Computed values

V2Fe (space group C2/c, #15), keeping the Mn2Fe lattice by HSE06 -> theoretical bandgap 0.0 eV
CaBePH (space group P3m1, #156) by r2SCAN -> lowest optical-branch frequency at the BZ center (negative for an imaginary mode) 221.4 cm-1
pyrite-type SiO2 by PET-OMAD-S (machine-learned potential) -> lowest optical-branch frequency at the BZ center (negative for an imaginary mode) 324.4 cm-1
Rh3NiAl2 (space group P4/mmm) by r2SCAN (remark: doubtful: two programs disagree under PBEsol) -> unit cell dimension c 8.831 Å
CuIr2 (space group P-3m1, #164) by r²SCAN+rVV10 -> electronic DOS in a window of about ±0.2 eV centered on the Fermi energy 0.685 states/eV per atom, Fermi-surface average of vF 5.932 10⁵ m/s
chalcopyrite-ordered GaAs0.5Sb0.5 by HSE06 -> maximum zone-centre vibrational frequency of the computational cell 256.7 cm-1
WC-type RuB by LDA -> volume per atom 10 Å³ per atom
RuAl2 (space group Pnma, #62) by TASK -> theoretical bandgap 0.0 eV; vs experiment: RuAl2 (Fddd): band gap = 0.3 eV (polycrystal, 95% dense, Arrhenius fit of resistivity above 500 K)
KLaGeF6 (space group P3) by PBEsol -> static dielectric constant κ 13
Ga8NP7 (space group P-4m2) by HSE06 -> theoretical minimum direct band gap 1.437 eV
RbLiMgS2 (space group I-4m2) by PBEsol (remark: without LO-TO splitting) -> top zone-centre optical mode 408 cm-1
Sr2PdPtPb6 (space group Amm2, #38) by r²SCAN+SOC (remark: doubtful: it includes the strain energy of another functional's geometry) -> ΔEf -0.5 eV per atom